LiAlMo2O8 (P-1): calculated and measured properties

Volume: calculated: DFT (r2SCAN) 12.48 Å³/atom; r2SCAN+rVV10 12.21 Å³/atom; hybrid DFT (HSE06) 12.63 Å³/atom; HSEsol 12.17 Å³/atom | experiment: 12.83 Å³/atom (diffraction)
Density: calculated: DFT (r2SCAN) 3.92 g/cm³; r2SCAN+rVV10 4.01 g/cm³; HSEsol 4.02 g/cm³; hybrid DFT (HSE06) 3.88 g/cm³ | experiment: 3.9 g/cm³ (single crystal); 3.81 g/cm³ (single crystal, X-ray density, X-ray diffraction)